| Compound | Space group | System | Functional | Average volume per atom [Å³ per atom] | measured |
|---|---|---|---|---|---|
| Na2HfWO6 | C2 | - | DFT-PBE | 14.1 | - |
| post-perovskite CaPtO3 | - | at p = 4 GPa | DFT-PBE | 11.5 | CaPtO3 (Cmcm) at ambient pressure: volume 11.40 Å³/atom (diffraction) |
| Ca2In2O5 | Ima2 | - | SevenNet-0 (machine-learned potential) | 14.6 | - |
| Ga2Al2SiO8 | Cm | biaxially strained by +1.5% in the (001) plane | DFT-r2SCAN | 10.2 | - |
| InAlP2 | P-4m2 | -1% biaxial strain in the (001) plane | CHGNet 0.3.0+D3(BJ) (machine-learned potential) | 22.1 | - |
| ordered Al1.5Ga0.5O3 | R-3 | biaxially strained by -1% in the (0001) plane | DFT-PBEsol | 8.7 | - |
| NiCu | Pmmn | biaxially strained by +1.5% in the (001) plane | MACE-MPA-0 (machine-learned potential) | 11.5 | - |
| Ga3AlO6 | R3 | +3.6% uniaxial strain along [11-20] | DFT-PBEsol | 9.6 | - |
| In | Im-3m | - | CHGNet 0.3.0 (machine-learned potential) | 28.1 | In (I4/mmm): volume 26.14 Å³/atom (diffraction) |
| Ge3SO6 | Cmcm | - | rev-vdW-DF2 | 14.8 | - |
| Al2NP | R3m | uniaxial strain ε = -0.5% along [1-100] | DFT (LDA) | 14.6 | - |
| Ni3Pb2S2 | R-3m | - | DFT-r2SCAN | 17.8 | volume 17.51 Å³/atom (diffraction) |
| RhCd2 | P4/mmm | biaxially strained by -0.8% in the (001) plane | MACE-MPA-0 (machine-learned potential) | 21.7 | - |
| MnFeAlSb | P2_1 | - | SevenNet-0 (machine-learned potential) | 14.7 | - |
| NbW3S4Se4 | Pm | uniaxial strain ε = -1.5% along [010] | PBE+D3(BJ) | 18.7 | - |
| Cs2SiF6 | Fm-3m | at p = 10 GPa | DFT-PBEsol | 14.9 | Cs2SiF6 (Fm-3m) at ambient pressure: volume 19.52 Å³/atom (diffraction) |